PET-OMat-S (machine-learned potential) predicts that tetragonal MnPt2Cd [P4/mmm, #123] has a heat of formation of -0.37 eV atom⁻¹.
r2SCAN meta-GGA predicts that monoclinic Sn2PbTe3 [C2/c, #15] has a volume per atom of 33.2 A^3/atom.
HSE06+D3(BJ) gives monoclinic C2F6S [P2_1/m, #11] a computed energy band gap of 5.97 eV.
SevenNet-l3i5 (machine-learned potential) predicts that hexagonal Cu6InSn [P-6m2, #187] has an isotropic shear modulus μ (Hill approximation) of 21.55 GPa, an aggregate Young's modulus Y (VRH) of 60.69 GPa, a second-order elastic constant C11 of 125.8 GPa, a second-order elastic constant C12 of 97.44 GPa, a second-order elastic constant C13 of 97.50 GPa and a second-order elastic constant C33 of 163.2 GPa.
r2SCAN meta-GGA gives Co2PtNi2Al5 [P4mm] a heat of formation of -0.66 eV atom⁻¹.
DFT (PBEsol) predicts that cubic Pb3HgS4 [P-43m, #215] has a volume per atom of 32.3 A^3/atom.
r2SCAN meta-GGA predicts that rhombohedral CdSnO3 [R32, #155] has a conduction-band effective mass of 0.19 m_0.
PET-OMat-S (machine-learned potential) predicts that monoclinic RhCo2Ni8 [C2/m, #12] (remark: without LO-TO splitting) has a highest-frequency Γ mode without LO–TO splitting of 262 cm-1.
vdW-DF3-opt2 gives P [Pa-3] a computed energy band gap of 0.80 eV. As measured, P (black phosphorus (orthorhombic), Cmce) has a band gap of 0.33 eV (4.4 K, scanning tunneling spectroscopy).
DFT-LDA gives orthorhombic Co4SiGe [Pmn2_1, #31] (on the lattice of Ru4SiGe) an electronic DOS in a window of about ±0.4 eV centered on the Fermi energy of 1.370 states/eV per atom, a spin polarization near the Fermi level of -49.34 % and a highest spin moment of any atom of 1.143 μ_B.
r2SCAN meta-GGA gives KNaSr2Cl6 [R3] (-0.8% biaxial strain in the (10-10) plane) a ΔE vs. the undeformed cell of 0.467 meV atom⁻¹ and an average in-plane stress (tensile positive) of -0.218 GPa.
rev-vdW-DF2 predicts that trigonal TiPtS4 [P-3m1, #164] has a volume per atom of 18.9 A^3/atom.